Simulation summary

With B3PW91, we obtain for tetragonal AsB5N2P2 (I-4m2) a calculated band gap of 1.59 eV. Calculations on Nb3Pd (Pm-3n) with PBEsol (remark: without LO-TO splitting) yield a highest zone-center phonon frequency of 242 cm-1. Calculations on monoclinic Mo2ReSSe5 (Cm) with HSE06+D3(BJ) yield a density of states within about 0.2 eV of the Fermi level of 0.310 states/eV per atom. Calculations on monoclinic CaPZn (C2/m) with r²SCAN+rVV10 yield a hole mass (harmonic mean over directions) of 0.858 m_e. Calculations on rhombohedral ordered ZnS0.4Se0.2Te0.4 (R3m) (+0.5% uniaxial strain along [1-100]) with MACE-MPA-0+D3(BJ) (machine-learned potential) yield an energy relative to the unstrained cell of 0.108 meV/atom and a uniaxial stress, positive in tension of 0.290 GPa. Calculations on Na5LiO6 (R32) with PBEsol yield a mean electron effective mass of 0.61 m_e. With r²SCAN, we obtain for In4BiSb2Se (I-42m) (+1% biaxial strain in the (100) plane) a lowest optical phonon at the zone centre (negative if imaginary) of 34.26 cm⁻¹. With HSE06, we obtain for tetragonal CoPd8 (I4/mmm) a volume of 14.8 Å³/atom. With TM, we obtain for MoB4 (P63/mmc) a formation energy of -0.29 eV/atom. Calculations on hexagonal C3MoTaW (P-6) with PET-OMat-S (machine-learned potential) yield a volume of 10.8 Å³/atom. Calculations on tetragonal ordered Hf0.25Zr0.5Ti0.25O2 (I-42m) with r²SCAN+D3(BJ) yield a volume of 10.9 Å³/atom. In the lab, CsHgSe3Y (Cmcm) shows a volume of 30.65 Å³/atom (153 K, diffraction). With r²SCAN, we obtain for orthorhombic CsHgSe3Y (Cmcm) a volume of 31.9 Å³/atom. Calculations on monoclinic Cs2S4SnTh (P2/m) with PET-MAD-S 1.6 (machine-learned potential) yield a shear modulus (Hill average) of 22.37 GPa, a Young's modulus (Hill average) of 55.52 GPa, a Poisson's ratio (Hill average) of 0.241, a longitudinal speed of sound in a polycrystal of 3.660 km/s, a transverse speed of sound in a polycrystal of 2.139 km/s and an elastic Debye temperature of 223.3 K. With PET-OMAD-S (machine-learned potential), we obtain for cubic ordered CoSn1.5Si0.5 (Pn-3m) a bulk modulus of 116 GPa. Calculations on monoclinic tungsten diphosphide (-3% biaxial strain in the (100) plane) with HSE06 yield a density of states within about 0.2 eV of the Fermi level of 0.173 states/eV per atom, an energy relative to the unstrained cell of 37.16 meV/atom and a mean in-plane stress, positive in tension of -14.43 GPa. With optB86b-vdW+U, we obtain for MgZnSSe (R3m) (-1.6% biaxial strain in the (10-10) plane) a volume of 22.3 Å³/atom. Calculations on cubic AuMg4Pt3Sb4 (P-43m) with PBEsol yield a formation energy of -0.66 eV/atom. Calculations on orthorhombic Ag3Pt5 (Amm2) with r²SCAN-L yield a density of states within about 0.4 eV of the Fermi level of 0.828 states/eV per atom. With r²SCAN, we obtain for ZnPbHg2SeTe3 (Pmm2) a calculated band gap of 0.21 eV. Calculations on monoclinic ordered PbMnS1.5Te0.5 (Pm) with HISS (remark: not the ground state) yield a volume of 28.9 Å³/atom. With HISS, we obtain for trigonal Al3As2BN2 (P3m1) (on the lattice of Al3BN2P2) a density of states within about 0.2 eV of the Fermi level of 0.040 states/eV per atom. Calculations on cubic AlCaRhZr (F-43m) with mBJ yield a hole mass (harmonic mean over directions) of 0.438 m_e. With r²SCAN, we obtain for rhombohedral InMg3Rh3 (R-3m) a density of states within about 0.2 eV of the Fermi level of 0.269 states/eV per atom. With MS-B86bl, we obtain for hexagonal Al3Co (P63/mmc) a density of states within about 0.2 eV of the Fermi level of 0.208 states/eV per atom. Calculations on orthorhombic LiNOSi (Pmmn) (on the lattice of LiTiNO) with PBEsol yield a mean electronic relative permittivity of 4.559 and a long-wavelength refractive index (mean over directions) of 2.135. Experimentally, unstrained MoN4Zn3 (Pmn21) has a volume of 12.33 Å³/atom (295 K, diffraction). With PBEsol, we obtain for wurtzite-derived MoN4Zn3 (-3% biaxial strain in the (001) plane) a volume of 11.5 Å³/atom. With r²SCAN+D3(BJ), we obtain for monoclinic Cu2Sn2Sr (C2/m) a volume of 21.8 Å³/atom. With LDA, we obtain for rhombohedral Al3SnSr2 (R-3m) a volume of 23.3 Å³/atom. Calculations on monoclinic O8Sc4Ti (C2/m) with r²SCAN-L yield a volume of 12.2 Å³/atom. Calculations on rhombohedral ordered CdS0.25Se0.25Te0.5 (R-3m) (at 1.5 GPa) with PET-MAD-S 1.6 (machine-learned potential) yield a lowest optical phonon at the zone centre (negative if imaginary) of 41.77 cm⁻¹. With SevenNet-0 (machine-learned potential), we obtain for triclinic F6GeHTl (P1) (remark: without LO-TO splitting) a highest zone-center phonon frequency of 2423 cm-1. Calculations on Ca2AuP (Fm-3m) with r²SCAN+D3(BJ) yield a formation energy of -1.06 eV/atom.